DFT results

When PbSrSn2O6 in I-42m is calculated with r²SCAN+rVV10, the hole effective mass (harmonic mean over directions) is 1.363 m_0.
When Ba2HfPbO6 in #123 is calculated with PW91, the hole effective mass (harmonic mean over directions) is 1.838 m_0.
As measured, unstrained TlMnF3 (Pm-3m) has an ordered moment of 4.9 μB (for Mn, neutron powder diffraction). We ran GGA-PBE on TlMnF3 in Pm-3m (+1.5% uniaxial strain along [001]) and found that its hole effective mass (harmonic mean over directions) is 3.269 m_0, its highest spin magnetic moment among all atomic sites is 4.410 μB, its energy difference ΔE with respect to the unstrained lattice is 0.584 meV per atom and its uniaxial stress (tension positive) is 0.982 GPa.
We ran r²SCAN on anhydrite (calcium sulfate) (under biaxial strain of -2.4% in the (001) plane) and found that its hole effective mass (harmonic mean over directions) is 3.137 m_0, its energy difference ΔE with respect to the unstrained lattice is 10.00 meV per atom and its avg. in-plane stress (+ = tension) is -5.104 GPa.
When Pb2TeSeO6 in Pm is calculated with GGA-PBEsol, the hole effective mass (harmonic mean over directions) is 1.120 m_0.
When InGa5N6 in #8 (under biaxial strain of +2% in the (001) plane) is calculated with GLLB-SC, the hole effective mass (harmonic mean over directions) is 0.416 m_0.
In experiments on unstrained SiC (alpha, wurtzite, P63mc), the hole mass is 1 m_e (300 K). We ran GLLB-SC on 2H-silicon carbide in #186 (uniaxial strain ε = -1.5% along [11-20]) and found that its hole effective mass (harmonic mean over directions) is 0.819 m_0.
When HfTi3O8 in #71 (under biaxial strain of +2.25% in the (001) plane) is calculated with AM05, the hole effective mass (harmonic mean over directions) is 2.222 m_0, the energy difference ΔE with respect to the unstrained lattice is 19.83 meV per atom and the avg. in-plane stress (+ = tension) is 12.48 GPa.
We ran r²SCAN on cubic perovskite rubidium lead trichloride in #221 and found that its hole effective mass (harmonic mean over directions) is 0.208 m_0.
When B2NP in P-6m2 is calculated with PBE+D3(BJ), the hole effective mass (harmonic mean over directions) is 0.105 m_0.
We ran GGA-PBE on Sn3GeO8 in #3 (remark: doubtful) and found that its hole effective mass (harmonic mean over directions) is 0.669 m_0.
When MgNiO2 in #166 (under biaxial strain of +1.2% in the (0001) plane) is calculated with PW91 (remark: doubtful), the hole effective mass (harmonic mean over directions) is 4.211 m_0.
When GeSi7 in #115 is calculated with GFN1-xTB (tight binding), the hole effective mass (harmonic mean over directions) is 0.292 m_0.
When TiZrO4 in #4 (same cell size and shape as HfZrO4) is calculated with GGA-PBE (remark: doubtful), the hole effective mass (harmonic mean over directions) is 1.652 m_0.
When B20 osmium monosilicide is calculated with WC, the hole effective mass (harmonic mean over directions) is 1.165 m_0.
We ran DFT-LDA on SnSeS in P1 (+0.5% biaxial strain in the (001) plane) and found that its hole effective mass (harmonic mean over directions) is 0.495 m_0, its energy difference ΔE with respect to the unstrained lattice is 0.471 meV per atom and its avg. in-plane stress (+ = tension) is 0.637 GPa.